formula	symmetry	case	functional	result	experiment
trigonal In$_{2}$Ga$_{2}$SSe$_{3}$	P3m1	-	PET-MAD-S 1.6+D3(BJ) (machine-learned potential)	G$_{H}$ 18.62 GPa; Young's modulus E in the Hill approximation 46.92 GPa; elastic modulus C$_{11}$ 83.95 GPa; elastic modulus C$_{12}$ 25.80 GPa; elastic modulus C$_{13}$ 12.72 GPa; elastic modulus C$_{33}$ 43.10 GPa	-
antifluorite Mg$_{2}$Pb	-	using the Mg$_{2}$Sn cell parameters	DFT-PBE	G$_{H}$ 21.68 GPa; Young's modulus E in the Hill approximation 55.66 GPa; elastic modulus C$_{11}$ 66.68 GPa; elastic modulus C$_{12}$ 30.94 GPa; elastic modulus C$_{44}$ 24.68 GPa; Poisson's ratio (Voigt–Reuss–Hill average) 0.283	unstrained Mg2Pb (Fm-3m): shear modulus 28.4 GPa (Voigt average from measured stiffnesses), Young's modulus 68.2 GPa, C11 71.7 GPa, C12 22.1 GPa, C44 30.9 GPa, Poisson's ratio 0.21
Ta2MnFe	P4/mmm	-	PET-OMat-S (machine-learned potential)	G$_{H}$ 85.61 GPa; Young's modulus E in the Hill approximation 226.7 GPa; elastic modulus C$_{11}$ 352.7 GPa; elastic modulus C$_{12}$ 146.1 GPa; elastic modulus C$_{13}$ 148.7 GPa; elastic modulus C$_{33}$ 341.1 GPa	-
monoclinic K$_{2}$Hg$_{3}$Ge$_{2}$Se$_{8}$	C2	-	PET-OMat-S (machine-learned potential)	G$_{H}$ 5.53 GPa; Young's modulus E in the Hill approximation 14.71 GPa	-
tetragonal Al$_{3}$PAs$_{2}$	I$\bar{4}$m2	-	SevenNet-l3i5 (machine-learned potential)	G$_{H}$ 34.52 GPa; Young's modulus E in the Hill approximation 89.76 GPa; elastic modulus C$_{11}$ 128.7 GPa; elastic modulus C$_{12}$ 35.31 GPa; elastic modulus C$_{13}$ 59.82 GPa; elastic modulus C$_{33}$ 105.8 GPa	-
orthorhombic ZrSe$_{2}$	Pca2$_{1}$	-	rVV10	G$_{H}$ 30.69 GPa; Young's modulus E in the Hill approximation 80.71 GPa; E − E(P21/c) 31.85 meV/atom; Poisson's ratio (Voigt–Reuss–Hill average) 0.315; longitudinal wave velocity of the polycrystalline aggregate 4.449 km/s	-
HfZrNbN3	P3m1	-	PET-OMat-S (machine-learned potential)	G$_{H}$ 121.0 GPa; Young's modulus E in the Hill approximation 313.3 GPa; elastic modulus C$_{11}$ 401.6 GPa; elastic modulus C$_{12}$ 157.4 GPa; elastic modulus C$_{13}$ 203.1 GPa; elastic modulus C$_{33}$ 363.6 GPa	-
tetragonal Na$_{2}$Mg$_{2}$CS	P4mm	-	PET-MAD-S 1.6 (machine-learned potential)	G$_{H}$ 27.20 GPa; Young's modulus E in the Hill approximation 67.80 GPa; elastic modulus C$_{11}$ 120.0 GPa; elastic modulus C$_{12}$ 1.18 GPa; elastic modulus C$_{13}$ 22.09 GPa; elastic modulus C$_{33}$ 73.62 GPa	-
trigonal Sn$_{2}$Si$_{6}$CGe$_{7}$	P3m1	-	PET-OMat-S (machine-learned potential)	G$_{H}$ 31.11 GPa; Young's modulus E in the Hill approximation 80.83 GPa; elastic modulus C$_{11}$ 107.2 GPa; elastic modulus C$_{12}$ 51.09 GPa; elastic modulus C$_{13}$ 34.24 GPa; elastic modulus C$_{33}$ 152.7 GPa	-
wurtzite Si$_{0.5}$Ge$_{0.5}$	-	-	MACE-MPA-0 (machine-learned potential)	G$_{H}$ 46.44 GPa; Young's modulus E in the Hill approximation 116.0 GPa; E − E(Imm2) 11.39 meV/atom	-
hexagonal CdSe	-	-	PBE+D3(BJ)	G$_{H}$ 11.84 GPa; Young's modulus E in the Hill approximation 32.98 GPa; elastic modulus C$_{11}$ 67.93 GPa; elastic modulus C$_{12}$ 46.47 GPa; elastic modulus C$_{13}$ 38.83 GPa	shear modulus 15.29 GPa (polycrystal, 295 K, from pulse-echo speeds of sound), Young's modulus 41 GPa (polycrystal, 298 K), C11 74 GPa (hexagonal, class 6mm), C12 45.2 GPa (hexagonal, point group 6mm, single crystal), C13 39.3 GPa (hexagonal, single crystal, constant electric field)
Sr2HfSnO6	P4/m	-	MACE-MPA-0+D3(BJ) (machine-learned potential)	G$_{H}$ 92.89 GPa; Young's modulus E in the Hill approximation 231.4 GPa; elastic modulus C$_{11}$ 248.7 GPa; elastic modulus C$_{12}$ 92.76 GPa; elastic modulus C$_{13}$ 91.84 GPa; elastic modulus C$_{33}$ 322.6 GPa	-
wurtzite MgS	-	-	MACE-MPA-0 (machine-learned potential)	G$_{H}$ 19.26 GPa; Young's modulus E in the Hill approximation 51.70 GPa; elastic modulus C$_{11}$ 81.83 GPa; elastic modulus C$_{12}$ 46.31 GPa; elastic modulus C$_{13}$ 40.12 GPa; elastic modulus C$_{33}$ 76.47 GPa	-
rutile HfO2	P42/mnm	-	SevenNet-0 (machine-learned potential)	G$_{H}$ 93.65 GPa; Young's modulus E in the Hill approximation 242.1 GPa; elastic modulus C$_{11}$ 245.7 GPa; elastic modulus C$_{12}$ 164.3 GPa; elastic modulus C$_{13}$ 137.5 GPa; elastic modulus C$_{33}$ 408.3 GPa	HfO2 (P21/c): shear modulus 109.2 GPa (powder, sonic resonance at room temperature), Young's modulus 283.6 GPa (powder, sonic resonance at room temperature)
monoclinic Cd$_{3}$Zn$_{2}$S$_{3}$Se$_{2}$	Cm	-	Stillinger-Weber (force field)	G$_{H}$ 32.99 GPa; Young's modulus E in the Hill approximation 84.55 GPa; Poisson's ratio (Voigt–Reuss–Hill average) 0.281; longitudinal wave velocity of the polycrystalline aggregate 4.642 km/s; polycrystalline transverse sound velocity 2.560 km/s; Debye temperature from elastic wave velocities 295.2 K	-
tetragonal CdPbAs$_{2}$	P$\bar{4}$m2	-	PET-MAD-S 1.6 (machine-learned potential)	G$_{H}$ 18.56 GPa; Young's modulus E in the Hill approximation 49.57 GPa; elastic modulus C$_{11}$ 78.35 GPa; elastic modulus C$_{12}$ 29.80 GPa; elastic modulus C$_{13}$ 42.44 GPa; elastic modulus C$_{33}$ 65.07 GPa	-